DFT results

compound	space group	case	method	remark	calculated VBM–CBM gap [eV]	expt.
wurtzite BeO	P63mc	-	evGW0@r²SCAN	-	11.2	band gap 10.59 eV (ground-state structure, not zinc-blende; at Γ)
orthorhombic indium monotelluride	Fmm2, orthorhombic	-	HSE12	-	1.2	InTe (I4/mcm): band gap 0.22 eV (polycrystal, optical absorption)
trigonal TaNb3Ti2C3	P3m1, trigonal	-	r²SCAN	-	0.0	-
rhombohedral Sc2SiGeSe6	R3, rhombohedral	-	HSE06+D3(BJ)	-	1.9	-
cubic ordered Zr0.5Ti0.5W2	F-43m, cubic	-	r²SCAN	-	0.0	-
trigonal YAgTe2	P-3m1, trigonal	-	HSE	-	1.2	-
cubic Be4SeO7	F-43m, cubic	-	GW (G0W0 from HSE06)	-	3.3	-
orthorhombic MgLuNO	Pmma, orthorhombic	-	GGA-PBEsol	-	1.2	-
Nb2TiSnS8	P-1	+3% uniaxial strain along [001]	rVV10	-	0.0	-
rhombohedral GaAlO3	R3c, rhombohedral	-	CAM-B3LYP+SOC	-	9.2	GaAlO3 (alloy, R-3c): band gap 6.45 eV (film, XPS energy-loss onset)
orthorhombic Ta3NbMo3Pt	Pmmm, orthorhombic	-	r²SCAN+D3(BJ)-ATM	-	0.0	-
trigonal ZnCd2Se3	P3m1, trigonal	-	GGA-PBEsol	-	0.5	ZnCd2Se3 (alloy, P63mc): band gap 1.99 eV (295 K, photoluminescence)
herzenbergite (tin monosulfide)	-	+3% (001) biaxial strain	HISS	-	1.8	unstrained SnS (Pnma): band gap 1.06 eV (single crystal, XPS and inverse photoemission)
AgZr3	I4/mmm	-	LDA	-	0.0	-
Sr2NH	P-3m1	on the lattice of Ba2NH	mTASK	-	3.9	-
4H-SnS2	P63mc	+2.25% shear strain between [1-100] and [0001]	DD-r²SCANH	-	2.3	unstrained SnS2 (4-layer polytype, P63mc): band gap 2.22 eV (optical absorption)
In2Ga2AlAs5	I-4m2	-	LDA	-	0.2	-
tetragonal Fe2CoSi	I-4m2, tetragonal	-	HSE12	-	0.0	-
CaGa2SiN4	I-42m	at 6 GPa	GGA-PBEsol	-	2.0	-
orthorhombic ordered Mg0.5Hg0.5O	Pmmn, orthorhombic	-	r²SCANh	doubtful	0.6	-
rhombohedral Mg3Sc2O6	R3m, rhombohedral	-	DSH	-	6.0	-
monoclinic CdMgZnSSe2	Cc, monoclinic	-	HSE	-	2.6	-
CdFe2SiP	I4mm	-	HISS	-	0.0	-
Ca2Ga4SO7	R3m	-	DSH	-	4.4	-